DFT results

- Sc5C in R-3m: DFT-PBEsol volume 20.7 Å³/atom
- Ni3Ga in I4/mmm: DFT-r2SCAN volume 11.1 Å³/atom
- WMo3S2Te6 in Imm2: DFT-HSE06 calculated Eg 0.89 eV
- CaIrAlSn in Cmc2_1, under 2 GPa pressure: DFT-r2SCAN a-axis length 4.256 Å, lattice parameter b 10.48 Å, length of lattice vector c 7.279 Å, crystal density 7.736 g cm⁻³, average nearest-neighbor distance 2.684 Å, average nearest-neighbor distance at the 10-coordinate Al site 2.951 Å
- ceria (CeO2) in Fm-3m: mTASK calculated Eg 2.61 eV [measured: band gap = 3.23 eV (fluorite, diffuse reflectance)]
- MgCd4S3Se2 in R3m: DFT-r2SCAN mh* (harmonic average over directions) 0.449 m_e
- Sc4Cu3Pd in Cmmm: PET-OMat-S (machine-learned potential) E_form -0.43 eV atom⁻¹
- HfSnSeTe3 in Pm: DFT-HSE06 calculated Eg 0.00 eV